r2SCAN predicts that the Tm-Ag-Al compound TmAg4Al (#186) has a formation energy from the elements of -0.24 eV/atom. a Pourbaix diagram (r2SCAN, with tabulated energies of ions and oxides) predicts that Eu5Nb4O16(AsO4) (#88) (pH: 7) has an energy above the Pourbaix hull at pH = 7 and E = 1.23 V of 0.00 eV/atom, a fraction of non-O, non-H atoms dissolved or released as gas at pH 7 and 1.23 V of 0.0 % and a volume ratio of oxygen-containing solid products to the parent phase at pH 7 and 1.23 V of 0.0. r2SCAN+U predicts that Cu2MnO3 (copper manganese oxide) (#8) has a magnetic moment per atom of 0.50 μB per atom. PBE gives the La-Co-Cu compound LaCo2Cu3 (#191) a formation energy from the elements of -0.02 eV/atom. r2SCAN+U predicts that Fe2TiO4 (iron titanium oxide) (#12) has an average volume per atom of 11.1 A^3/atom. When Fe2TiO4 (Fd-3m) is measured, the volume is 11.14 Å³/atom (diffraction). PBE predicts that HgF2 (mercury fluoride) (#194) has a formation energy from the elements of -1.25 eV/atom. In the lab, HgF2 (cubic, Fm-3m) shows a formation enthalpy of -421 kJ/mol. r2SCAN gives KMgP (potassium magnesium phosphide) (#194) a magnetic moment per atom of 0.00 μB per atom. PBE predicts that Ti5CuSb2 (titanium copper antimonide) (#140) has an average volume per atom of 17.6 A^3/atom. PBE predicts that Li2RhF7 (P42/m) has an average volume per atom of 16.6 A^3/atom. HSE06 predicts that Rb3CuC4 (rubidium copper carbide) (#139) has a theoretical energy band gap of 3.48 eV. r2SCAN+rVV10 gives Ca2Pb (Pnma) a theoretical energy band gap of 0.22 eV. As measured, Ca2Pb (Pnma) has a band gap of 0.46 eV (PbCl2 type). r2SCAN+rVV10 gives KNiAsO4 (#148) a theoretical smallest direct band-gap energy Eg,dir of 3.22 eV. HSE06 predicts that BC2P (#122) has a theoretical smallest direct band-gap energy Eg,dir of 2.43 eV. r2SCAN+U predicts that CaDyV2O6 (P1) has a formation energy from the elements of -3.14 eV/atom. PBE gives LiCrSe2 (Fd-3m) a formation energy from the elements of -0.82 eV/atom. r2SCAN gives half-Heusler HfPdSn a D_calc of 10.63 g/cm3, a decomposition energy ΔEd (compound minus competing phases) of -173 meV per atom and a cohesive energy Ec of 5.36 eV/atom. r2SCAN+U+rVV10 fit to orders, Monte Carlo gives SrMnCl4 (strontium manganese chloride) (#88) a T_N (fit to magnetic configurations) of 7 K. r2SCAN+D3 predicts that (S2OF2)(SeF4) (P1) has a magnetic moment per atom of 0.00 μB per atom. PBE gives Ca2MnN3 (calcium manganese nitride) (#15) a D_calc of 2.59 g/cm3, a decomposition energy ΔEd (compound minus competing phases) of 158 meV per atom and a cohesive energy Ec of 4.60 eV/atom. r2SCAN gives Cs3I2Cl3 (P4/mmm) an average volume per atom of 46.9 A^3/atom. r2SCAN+rVV10 predicts that Na2Al3F11 (sodium aluminum fluoride) (#63) has a bulk modulus B of 68 GPa. r2SCAN predicts that zircon-type PaSiO4 has a G of 65.2 GPa and an elastic modulus of 175 GPa. r2SCAN+U gives ZnMnO2 (zinc manganese oxide) (#122) a spontaneous weak-ferromagnetic magnetisation μ_0M of 0.8 mT. GW (G0W0@r2SCAN) predicts that xenotime YPO4 (I41/amd) has a theoretical energy band gap of 9.21 eV. When it is measured, the optical gap is 8.55 eV (powder, 7 K, exciton peak in VUV luminescence excitation spectrum).